Calculated properties

ZrSn₂GeO₈ (space group I4̄, no. 82)
functional: rigid-ion Morse (force field)
volume: 11.0 Å³/atom

PbGe₉ (space group R3m, no. 160)
functional: SevenNet-0 (machine-learned potential)
volume: 25.8 Å³/atom

BiScO3 (space group R3m), at 5 GPa
functional: r2SCAN
volume: 14.0 Å³/atom
expt.: BiScO3 (C2) at ambient pressure: volume 13.73 Å³/atom (diffraction)

CuScCl₄ (space group P2/m, no. 10)
functional: PET-OMAD-S+D3(BJ) (machine-learned potential)
volume: 20.3 Å³/atom

SnGe (space group P63mc), at 1 GPa
functional: PBEsol
volume: 27.9 Å³/atom

YGaN2 (space group P3m1)
functional: PBE
volume: 15.3 Å³/atom

CdHgZn2Se4 (space group P3m1)
functional: PET-OMAD-S (machine-learned potential)
volume: 25.3 Å³/atom

Cd3Cu3P4 (space group P-42m)
functional: PET-OMat-S (machine-learned potential)
volume: 19.7 Å³/atom

InAuSb2 (space group R3m)
functional: LDA
volume: 30.6 Å³/atom

ordered ScMg₀.₅Cd₀.₅InO₄ (space group Pm, no. 6)
functional: PBEsol
volume: 13.1 Å³/atom

ordered In₀.₂Ga₀.₈P₀.₂Sb₀.₈ (space group R3m, no. 160), +2% (101̄0) biaxial strain
functional: PBEsol
volume: 28.7 Å³/atom

TaNb2N3 (space group Amm2), +2% uniaxial strain along [100]
functional: PBE
volume: 10.9 Å³/atom

cubic caesium silver antimony chloride
functional: CHGNet 0.3.0 (machine-learned potential)
volume: 31.8 Å³/atom
expt.: volume 30.32 Å³/atom (213 K, diffraction)

WCrSi₄ (space group Cmmm, no. 65)
functional: PET-OMAD-S (machine-learned potential)
volume: 12.6 Å³/atom

ordered InAl₀.₅Ga₀.₅O₃ (space group Cm, no. 8), +0.8% (001) biaxial strain
functional: PET-OMAD-S (machine-learned potential)
volume: 11.6 Å³/atom

trilithium antimonide (space group P4/mmm, no. 123)
functional: LDA
volume: 17.4 Å³/atom
expt.: Li3Sb (Fm-3m): volume 17.64 Å³/atom (diffraction)

Bi₃GaO₆ (space group R3, no. 146)
functional: MACE-MPA-0+D3(BJ) (machine-learned potential)
volume: 14.7 Å³/atom

PdPtSi2 (space group P21/m), -1.5% uniaxial strain along [010]
functional: PBEsol
volume: 14.7 Å³/atom

KBaFe₄As₄ (space group C2/m, no. 12), +0.75% (100) biaxial strain
functional: MACE-MPA-0 (machine-learned potential)
volume: 19.6 Å³/atom

cubic potassium hexabromorhenate(IV) (space group Fm3̄m, no. 225)
functional: PET-OMat-S (machine-learned potential)
remark: not the ground state
volume: 33.6 Å³/atom
expt.: volume 31.65 Å³/atom (diffraction)

zinc-blende aluminium arsenide, +1.5% (001) biaxial strain
functional: GFN1-xTB (tight binding)
volume: 21.9 Å³/atom
expt.: unstrained AlAs (F-43m): volume 22.67 Å³/atom (diffraction)

Ca2SbTaO6 (space group P4/mmm)
functional: r2SCAN
volume: 13.9 Å³/atom

Hf₄WSi₅ (space group R3̄m, no. 166)
functional: r2SCAN
volume: 18.3 Å³/atom

ordered Ta₀.₅Nb₀.₅Co₃ (space group P6̄m2, no. 187), [0001] axis strained uniaxially by -2.4%
functional: PBEsol
volume: 11.4 Å³/atom